DFT results

r2SCAN+D3(BJ)-ATM gives P substituting for O (3-fold site) in Y2ScAlO6 (C2/m) (1 in 36) a total spin magnetic moment of the cell of 1 μB and a largest local magnetic moment (spin contribution) of 0.390 μB. r²SCAN predicts that V substituting for Ti in a sheet of Hf2TiSe6 (1 in 4) has a work function φ of 5.73 eV. HSE predicts that CuInTeS (Cc) has a ρ_calc of 5.444 g/cm3, an avg. NN distance r_NN of 2.452 Å, an a-axis lattice constant of 8.348 Å, a lattice parameter b of 8.349 Å, a lattice constant c of 7.259 Å and an angle β between the conventional lattice vectors a and c of 125.4 °. r²SCAN predicts that a P_Te center (site 2 of 2) in Ge6SSe3Te2 (P3m1, no. 156) (1 in 6) has an a-axis lattice constant of 3.921 Å, a lattice constant c of 21.98 Å, an average distance from the dopant site to its 6 nearest neighbors of 2.806 Å and a volumetric strain based on volume per atom of -0.800 %. r²SCAN predicts that BeCu2I4 (I-42m, no. 121) has an a-axis lattice constant of 6.056 Å and a lattice constant c of 11.33 Å. GGA-PBEsol gives a TiMo3(0 1 0) slab (Immm, no. 71) (8.8 Å film) a surface formation energy of 2.88 J m⁻². vdW-DF gives a Sc3Ga(10-10) slab (P63/mmc, no. 194) (10.7 Å film) a DOS within ~0.2 eV of E_F of 1.585 states/eV per atom. r²SCAN predicts that a neutral Cr vacancy in Zr2Ti2CrN5 (I4/mmm) (50-atom cell) has a DOS within ~0.4 eV of E_F of 0.330 states/eV per atom, a spin polarization ratio near the Fermi energy of -0.92 %, a total spin magnetic moment of the cell of 10.81 μB and a largest local magnetic moment (spin contribution) of 2.424 μB. DD-RSH-CAM gives beta-TeO3 a computed maximum gap around the Fermi energy of 4.163 eV and a computed energy gap between occupied and unoccupied states of 4.163 eV. In experiments on it, the band gap is 3.1 eV (reanalysis of a published diffuse reflectance spectrum). DD-PBE0 predicts that an Y_Cu^{0} center in YCuF6 (R-3, no. 148) (32-atom cell) has a computed energy gap between occupied and unoccupied states of 5.783 eV, a total spin magnetic moment of the cell of 6 μB and a largest local magnetic moment (spin contribution) of 1.388 μB. r²SCAN predicts that RhAuSn2 (P-3m1, no. 164) has an a-axis lattice constant of 4.161 Å and a lattice constant c of 5.511 Å. SevenNet-0+D3(BJ) (machine-learned potential) gives a Pb_In center (site 2 of 6) in ordered In0.75Al0.25P0.875Sb0.125 (R3m, no. 160) (1 in 18) a substitutional energy of 1.11 eV. SOGGA gives the (11-20) surface of InAl4P3Sb2 (R3m) (4.1 Å film) a VBM depth below vacuum of 5.47 eV. HSE predicts that CsNa2TaS4 (I-42m, no. 121) has a computed band gap E_g of 3.57 eV. PET-OMat-S (machine-learned potential) predicts that the (101) surface of Sc2PdCu2 (I4/mmm) (9.6 Å film) has a surface formation energy of 1.57 J m⁻². r2SCAN+D3(BJ)-ATM predicts that an O_i^{0} center in Ti10CuSb5 (C2, no. 5) (32-atom cell, from the pure elements) has an energy of formation of -4.32 eV.